Simulation summary

crystal & symmetry & functional & volume [Å³/atom] & measured \\
\hline
beta-Al2TiO5 & Cmcm & DFT-PBEsol & 10.2 & - \\
trigonal Ba$_{2}$MgF$_{6}$ & P$\bar{3}$m1 & DFT-PBEsol & 14.0 & - \\
SrNiGe2 & R-3m & MACE-MPA-0 (machine-learned potential) & 20.7 & - \\
orthorhombic Sc$_{2}$Cu$_{2}$Al$_{2}$InSn & Cmmm & MACE-MPA-0 (machine-learned potential) & 18.0 & - \\
monoclinic Pt$_{2}$Ag & P2$_{1}$/m & EAM (force field) & 15.3 & - \\
PtTe & P63/mmc & PET-OMat-S (machine-learned potential) & 22.2 & volume 19.93 Å³/atom (diffraction) \\
hexagonal perovskite Ba$_{5}$Nb$_{4}$O$_{15}$ & - & DFT-HSE06 & 14.3 & volume 14.28 Å³/atom (298 K, diffraction) \\
tetragonal SrNbNO$_{2}$ & I4cm & DFT-r2SCAN & 13.4 & - \\
orthorhombic LaY$_{5}$Sn$_{3}$N$_{2}$ & Imm2 & SevenNet-0 (machine-learned potential) & 25.9 & - \\
Bi2Sb2Se3Te3 & P2/m & r2SCAN+D3(BJ) & 30.9 & - \\
rhombohedral Sr$_{2}$AsI & R$\bar{3}$m & DFT-PBEsol & 34.6 & - \\
rhombohedral Sc$_{2}$Hf$_{2}$Zr & R$\bar{3}$m & DFT-r2SCAN & 23.4 & - \\
monoclinic BaSrPdAg & C2 & DFT-PBEsol & 29.7 & - \\
triclinic Pb$_{4}$MgSe$_{3}$S$_{2}$ & P1 & PET-MAD-S 1.6 (machine-learned potential) & 27.0 & - \\
tetragonal HfO$_{2}$ & P4/nbm & DFT-PBEsol & 10.9 & HfO2 (P21/c): volume 11.53 Å³/atom (diffraction) \\
orthorhombic Ba$_{4}$Ag$_{3}$Al & Pmm2 & DFT-r2SCAN & 36.8 & - \\